DFT results

| crystal | symmetry | system | measured | functional | result |
|---|---|---|---|---|---|
| 4H-SiC | - | (101̄0) facet, H-capped slab of thickness 5.4 Å | bulk SiC (4H, P63mc): band gap 3.26 eV (indirect) | GGA-PBE | calculated band gap 3.2 eV |
| monoclinic Cu₂SnS₃ | - | - | a = 6.653, b = 11.537, c = 6.665 Å (single crystal, single-crystal X-ray diffraction, on the paper's own axes), density 4.708 g/cm³ (monoclinic, single crystal, X-ray density) | DFT-LDA | lattice parameter along the a axis 6.527 Å; b lattice parameter 11.29 Å; lattice constant c 6.547 Å; D_calc 4.999 g/cm3; average nearest-neighbour interatomic distance 2.269 Å; lattice angle β of the conventional cell 109.7 deg |
| WMoS2Te2 | P3m1 | P substituting for S (next to 3 W), 25% P | - | PBE+D3(BJ) | calculated energy separation between the highest filled and lowest empty states 0.000 eV |
| WMoTe₄ | Cm, no. 8 | two-dimensional crystal, layer count 1 | - | rVV10 | average nearest-neighbour interatomic distance 2.764 Å; thickness d from the bottommost to the topmost atom 3.658 Å; lattice parameter along the a axis 3.592 Å; b lattice parameter 6.224 Å |
| Ru2CoNi3Al6 | Cmmm | - | - | GGA-PBE | incompressibility 177 GPa |
| tolbachite (CuCl₂) | - | two-dimensional crystal, N = 3 layers | - | r2SCAN+D3(BJ) | E_vac − E_VBM 7.1 eV |
| Ni2SiGe | Pmc21 | (010) surface, 11.3 Å film | - | GGA-PBEsol | surface energy 2.3 J/m² |
| MgNiTe₄ | P2₁/c, no. 14 | (001) facet, thickness t = 6.7 Å | - | GGA-PBEsol | WF 4.8 eV |